Computed values

Within HSE, strontium zinc hydride (Sr₂ZnH₆) [No. 139] is found to have a volume of 11.8 Å³ per atom.
In2SnGeGa2S6 [Amm2] was studied in r²SCAN, where its volume equals 21.0 Å³ per atom.
NbFe4Co [F-43m] was studied in GAM (remark: doubtful), where its volume equals 13.1 Å³ per atom.
titanium(IV) selenide [No. 194] was studied in rev-vdW-DF2, where its volume equals 22.0 Å³ per atom. In the lab, TiSe2 (P-3m1) shows a volume of 21.60 Å³/atom (diffraction).
Within r²SCAN, CsCl-type PdAl (+1% axial strain in the [111] direction) is found to have a volume of 14.3 Å³ per atom.
ordered HgSe₀.₅Te₀.₅ [No. 115] was studied in GGA-PBEsol, where its volume equals 31.8 Å³ per atom.
Within GGA-PBEsol, TiCoCu intermetallic [No. 107] (under 7.5 GPa pressure) is found to have a volume of 11.8 Å³ per atom.
yttrium nickel oxide (Y₂Ni₂O₇) [No. 227] was studied in PET-OMAD-S (machine-learned potential), where its volume equals 10.6 Å³ per atom.
GeBiSbTe₄ [No. 8] (-2.4% (100) biaxial strain) was studied in rev-vdW-DF2, where its volume equals 31.6 Å³ per atom.
Within LDA, VCr [Imma] is found to have a volume of 11.6 Å³ per atom.
barium cobalt vanadium oxide (Ba₃CoV₂O₉) [No. 164] was studied in r²SCAN, where its volume equals 12.5 Å³ per atom.
Within GGA-PBEsol, cesium tetrafluoroaurate(III) [No. 123] is found to have a volume of 19.8 Å³ per atom.
Within WC, HfSc₂Cu intermetallic [No. 123] is found to have a volume of 19.4 Å³ per atom.
Within GGA-PBEsol, CdMg3S2Te2 [R3m] is found to have a volume of 27.8 Å³ per atom.
Within r²SCAN, WCo2 [Fd-3m] is found to have a volume of 12.3 Å³ per atom.
Within GGA-PBEsol, HfPd₆Ag intermetallic [No. 65] (ordered variant in P4/mmm) (remark: doubtful: it relaxed to a cell whose proportions differ from the given one's by over 8%) is found to have a volume of 15.3 Å³ per atom.
La₄PdCuZn₂ intermetallic [No. 187] was studied in r2SCAN+D3(BJ), where its volume equals 25.7 Å³ per atom.
Within SevenNet-0 (machine-learned potential), ZrNb2Al4 [I4/mmm] is found to have a volume of 18.0 Å³ per atom.
vanadium antimonide (V₂Sb) [No. 139] was studied in r²SCAN, where its volume equals 15.7 Å³ per atom.
Within MACE-MPA-0 (machine-learned potential), MgIr2O6 [Cmmm] is found to have a volume of 11.1 Å³ per atom.
cesium yttrium scandium telluride (Cs₂YScTe₄) [No. 164] was studied in HSE, where its volume equals 37.7 Å³ per atom.
Within GGA-PBEsol, zinc bismuth oxide (ZnBi₂O₆) [No. 12] is found to have a volume of 13.4 Å³ per atom.
Within MACE-MPA-0 (machine-learned potential), gallium bismuth telluride (Ga₃BiTe₂) [No. 139] is found to have a volume of 26.4 Å³ per atom.
Hf3ZrNi4Ga2Sb2 [C2] (-2.4% uniaxial strain along [001]) was studied in SevenNet-0 (machine-learned potential), where its volume equals 18.0 Å³ per atom.